Computed values

| compound | symmetry | case | functional | V/N [Å3/atom] | measured |
|---|---|---|---|---|---|
| SrC$_2$ | P2/c | - | r2SCAN | 17.1 | SrC2 (I4/mmm): volume 19.09 Å³/atom (diffraction) |
| CoFeMgSc$_3$ | R3m | without spin polarization | r2SCAN | 17.9 | - |
| Mo$_4$MnCoNiB$_7$N$_7$Se$_2$S$_6$Cl$_6$ | P-3 | - | r2SCAN+rVV10 | 16.2 | - |
| Ti4Mn | R-3c | - | r2SCAN | 16.8 | - |
| WVSi$_2$ | Pm | - | r2SCAN | 13.4 | - |
| InGeO | R-3m | - | r2SCAN | 20.9 | - |
| Zn$_3$O$_2$S | P6$_1$ | - | r2SCAN+rVV10 | 13.8 | - |
| PdS$_2$O$_7$ | I4/m | - | vdW-DF-cx | 16.4 | - |
| BiAuW$_5$ | P3m1 | - | r2SCAN | 18.9 | - |
| Rh$_3$WAs$_5$ | P2$_1$/m | - | r2SCAN+rVV10 | 16.8 | - |
| PtNiGeO$_5$ | P1 | - | r2SCAN+U | 11.1 | - |
| Ni$_2$Mg$_5$O$_8$ | P-3m1 | - | r2SCAN | 10.1 | - |
| AlPt$_5$Fe$_2$ | Cmmm | - | r2SCAN | 14.4 | - |
| ZrMgAs$_2$Se$_6$ | R-3m | - | r2SCAN+rVV10 | 23.5 | - |
| VRuO$_5$ | P2$_1$/c | - | r2SCAN+rVV10 | 10.3 | - |
| WBiO$_4$ | P2$_1$/c | - | r2SCAN+U | 13.7 | - |
| BiCuC$_2$O$_6$ | Pna2$_1$ | - | r2SCAN+rVV10 | 12.4 | - |
| Te$_2$S$_3$ | P1 | - | r2SCAN+rVV10 | 29.8 | - |
| Fe$_7$Mn$_6$Ho$_3$B$_2$ | P6/mmm | - | r2SCAN | 14.5 | - |
| TiAlS$_3$ | Fddd | - | r2SCAN+rVV10 | 18.1 | - |
| SnBe$_4$S$_4$ | I4/m | - | r2SCAN+rVV10 | 15.8 | - |
| YSi$_5$ | P3 | - | r2SCAN | 20.5 | - |
| Zr$_3$Nd$_2$N$_3$ | P2$_1$/m | without spin polarization | r2SCAN | 17.5 | - |
| ordered Ti$_3$Ga$_{0.5}$Al$_{0.5}$ | Fm-3m | - | r2SCAN | 16.4 | - |
| Ga$_3$ScO$_6$ | R-3m | - | r2SCAN | 10.6 | - |
| Ga$_2$BaGeSe$_6$ | P3$_2$ | without spin polarization | r2SCAN | 27.4 | - |
| TiTaNb4Mn9Sn5 | I-4 | - | r2SCAN | 16.6 | - |
| ScAlCO | P63mc | - | r2SCAN | 11.6 | ScAlCO (R-3m): volume 11.55 Å³/atom (293 K, diffraction) |
| Y3NTe3 | Imm2 | - | r2SCAN+rVV10 | 31.3 | - |
| Sc$_2$O$_2$Se | P-3m1 | - | r2SCAN+rVV10 | 14.2 | - |
| CoLaGe | P4/nmm | without spin polarization | r2SCAN | 20.7 | CoLaGe (P4/nmm): volume 20.60 Å³/atom (diffraction) |
| TiCrSrO$_6$ | P-1 | without spin polarization | r2SCAN | 13.8 | - |